First-principles data

LaCo2B2N [I4/mmm] / r2SCAN / plasma energy in r2SCAN 2.79 eV / resistivity at 300 K of a square wire 8 nm wide in r2SCAN 42.1 μΩ cm / phonon-limited resistivity at 77 K by Ziman's formula in r2SCAN 2.55 μΩ cm / rise of the phonon-limited resistivity with temperature at 300 K 0.43 % per K / Drude lifetime of the electrons at 300 K in r2SCAN 27.7 fs / ratio of the highest to the lowest resistivity by direction in r2SCAN 1.26
tetragonal lanthanum fluoroselenide / r2SCAN / density 6.35 g/cm³ / energy above competing phases 8 meV/atom / cohesive energy 5.78 eV/atom
Sc2 Te5 Zn1 [P3m1, #156], wavelength: 1550, thickness: 10 / PBEsol / least plasma energy over polarisations 1.26 eV / ratio of the second-greatest to the greatest of the three principal plasma energies 1 / reflectance at 1550 nm 69 % / plasmonic quality −ε1/ε2 at 1550 nm 0.71 / lightness L* 67 / redness a* -1
MgAuCd [I4mm], wavelength: 350, thickness: 10 / PBEsol / yellowness b* -3 / chroma C* 3 / share of sunlight that a flat surface absorbs 27 % / transmittance of daylight through a film 10 nm thick 18 % / width of the hyperbolic range of photon energy 0.00 eV / contrast of the reflectance between polarisations at 350 nm 4 points
Ca2 H6 Li1 Pd1 [Fm-3m, #225] / r2SCAN / formation energy -0.48 eV/atom
Ge1 N2 Sr1 [I-42d, #122] / r2SCAN / formation energy -0.71 eV/atom
Co1 Fe2 Rh1 [Fm-3m, #225] / PBE / largest atomic moment 3.01 μB / magnetisation 2.00 T / size of the spin polarisation at Fermi level 71 % / lead of parallel spins over the best other order 101 meV per magnetic atom
ZrAs [Fm-3m] / r²SCAN+rVV10 / formation energy -1.29 eV/atom
F1 H3 O7 Sc4 [Cm, #8] / r²SCAN, static, by perturbation theory / powder-averaged static d 3.95 pm/V / largest static d for like polarisations 5.90 pm/V
RbHf2N3 [I4/mmm] / a calculation of effective masses (r²SCAN on HSE06's structure, without spin-orbit coupling) / hole mass in the lightest direction 0.44 mₑ / hole mass in the heaviest direction 1.53 mₑ / holes' distance to the next band at their edge 0.00 eV / electrons' least distance to the next band, among the states near their edge 2.11 eV / holes' least distance to the next band, among the states near their edge 0.00 eV
zinc blende lithium fluoride [F-43m, #216] / r2SCAN / formation energy -3.13 eV/atom; vs experimental value: LiF (Fm-3m): formation enthalpy -616.9 kJ/mol (298 K, NIST-JANAF thermochemical tables)
F4 Fe1 I1 Tl2 [P4/mmm, #123] / r2SCAN (remark: or more) / electron mass in the heaviest direction 50 mₑ / hole mass in the heaviest direction 50 mₑ